{"formula": "CoHfF6", "sg": "R-3", "xc": "r2SCAN+U", "total magnetic moment per atom [μB/atom]": 0.00}
{"formula": "demicheleite-(I) (BiSI)", "sg": "Pnma", "xc": "DFT-HSE06", "computed minimum direct band gap [eV]": 2.54, "expt.": "smallest direct gap 1.63 eV (room-temperature photoluminescence peak)"}
{"formula": "Ca2CoH5", "sg": "I4mm", "case": "gap: HSE06, wavelength: 589, thickness: 500", "xc": "r2SCAN with independent particles and HSE06's gap", "ε∞ (IPA)": 6.05}
{"formula": "KScW₂O₈", "sg": "P2/c", "xc": "DFT-r2SCAN", "mean atomic volume [A^3/atom]": 13.3}
{"formula": "ullmannite-type BiIrSe", "case": "nonmagnetic calculation", "xc": "DFT-r2SCAN", "calculated density [g/cm³]": 12.49, "atomization energy per atom [eV/atom]": 4.30, "expt.": "BiIrSe (pyrite type, P213): density 12.82 g/cm³ (298 K, ordered, X-ray density)"}
{"formula": "ZrCrRh₆C", "sg": "F4̄3m", "xc": "DFT-PBE", "calculated density [g/cm³]": 10.26, "energy above the lowest-energy combination of other phases [meV/atom]": 38, "atomization energy per atom [eV/atom]": 6.16, "electronic DOS g(EF) [per eV per atom]": 0.98}
{"formula": "V₃Ir₁₁", "sg": "Cmmm", "xc": "DFT-PBE", "bulk modulus B0 [GPa]": 323}
{"formula": "Y₂Au₄InSn", "sg": "R3̄m", "xc": "DFT-r2SCAN", "mean atomic volume [A^3/atom]": 21.2}
{"formula": "Li₁₁Ni₂N₅", "sg": "Cm", "xc": "DFT-r2SCAN", "calculated density [g/cm³]": 2.08, "energy above the lowest-energy combination of other phases [meV/atom]": 23, "atomization energy per atom [eV/atom]": 3.21}
{"formula": "KLaEuF6", "sg": "P-6", "xc": "DFT-r2SCAN", "calculated density [g/cm³]": 5.39, "energy above the lowest-energy combination of other phases [meV/atom]": -7, "atomization energy per atom [eV/atom]": 5.41}
{"formula": "La2Pt3Ge5", "sg": "Cmc21", "xc": "DFT-r2SCAN", "mean atomic volume [A^3/atom]": 19.6}
{"formula": "ordered Rb₁.₅Na₀.₅WO₄", "sg": "P3̄m1", "xc": "DFT-HSE06", "computed energy band gap [eV]": 6.39}
{"formula": "BPS4", "sg": "I222", "xc": "r2SCANh", "computed energy band gap [eV]": 3.18, "expt.": "BPS4 (alloy, Ibam): band gap 3.3 eV (UV-vis-NIR spectroscopy)"}
{"formula": "Pu3Si", "sg": "Pm-3m", "xc": "DFT-r2SCAN", "total magnetic moment per atom [μB/atom]": 4.39}
{"formula": "Sc2SeS2", "sg": "Immm", "xc": "DFT-r2SCAN", "total magnetic moment per atom [μB/atom]": 0.00}
{"formula": "LiMnPO4", "sg": "Pnma", "xc": "DFT-r2SCAN", "calculated density [g/cm³]": 3.48, "atomization energy per atom [eV/atom]": 5.23, "expt.": "density 3.44 g/cm³ (lithiophilite, olivine type, calculated from X-ray cell)"}
{"formula": "β-SO₃", "xc": "r2SCAN+rVV10", "heat of formation [eV/atom]": -1.14, "expt.": "formation enthalpy -454.5 kJ/mol (β, 298 K)"}
{"formula": "scheelite-type HfSiO₄", "xc": "DFT-r2SCAN", "optical dielectric constant calculated with r2SCAN": 4.02, "expt.": "HfSiO4 (phase not stated): electronic permittivity 3.8"}
{"formula": "KRuO3", "sg": "R-3c", "xc": "DFT-r2SCAN", "calculated density [g/cm³]": 4.30, "energy above the lowest-energy combination of other phases [meV/atom]": 13, "atomization energy per atom [eV/atom]": 4.53}
{"formula": "Li2Ta2Ir3Al", "sg": "R3m", "xc": "DFT-PBE", "computed energy band gap [eV]": 0.40}
{"formula": "U₂Mn₃FeGe₄", "sg": "C2", "xc": "DFT-r2SCAN", "total magnetic moment per atom [μB/atom]": 0.00}
{"formula": "CsMgPO₄", "sg": "P3̄", "xc": "DFT-r2SCAN", "calculated density [g/cm³]": 3.58, "energy above the lowest-energy combination of other phases [meV/atom]": 14, "atomization energy per atom [eV/atom]": 5.16}
{"formula": "NbBr4", "sg": "C2/m", "xc": "HSE06+D3", "computed energy band gap [eV]": 1.75}
{"formula": "RbKSiF6", "sg": "P63mc", "xc": "DFT-r2SCAN", "mean atomic volume [A^3/atom]": 14.7}
{"formula": "MnO", "sg": "P6̄m2", "case": "transition: Néel", "xc": "r2SCAN+U fit to orders", "Curie-Weiss temperature from energy mapping [K]": -631, "magnon band width W_mag (fit to spin configurations) [meV]": 43, "magnon velocity vm by energy-mapping analysis [km/s]": 16.4, "expt.": "MnO (fcc, Fm-3m): Curie-Weiss temperature -610 K"}
{"formula": "KMnCl₃", "sg": "Pnma", "xc": "DFT-r2SCAN", "calculated density [g/cm³]": 2.72, "energy above the lowest-energy combination of other phases [meV/atom]": -14, "atomization energy per atom [eV/atom]": 3.50, "expt.": "KMnCl3 (tetragonal perovskite): density 2.67 g/cm³ (flotation in toluene)"}
{"formula": "KTcBr₅", "sg": "C2/m", "xc": "DFT-HSE06", "electronic band gap at the HSE06 level [eV]": 0.15}
{"formula": "Mn₂Rh₃Ge", "sg": "Immm", "xc": "r2SCAN+rVV10", "mean atomic volume [A^3/atom]": 13.7}
{"formula": "Nd2Cd4Sb2As3", "sg": "R-3m", "xc": "DFT-r2SCAN", "heat of formation [eV/atom]": -0.68}
{"formula": "Ag₃FeSc₃RhO₉", "sg": "P3m1", "xc": "r2SCAN+U", "computed energy band gap [eV]": 0.73}
{"formula": "NaVWCl6", "sg": "P312", "case": "element: W", "xc": "PBEsol+U+V (U and V by linear response)", "maximum local magnetic moment (PBEsol+U+V) [Bohr magnetons]": 2.46}
{"formula": "KFeBr₃", "sg": "Pnma", "xc": "r2SCAN+U+rVV10", "computed minimum direct band gap [eV]": 3.31}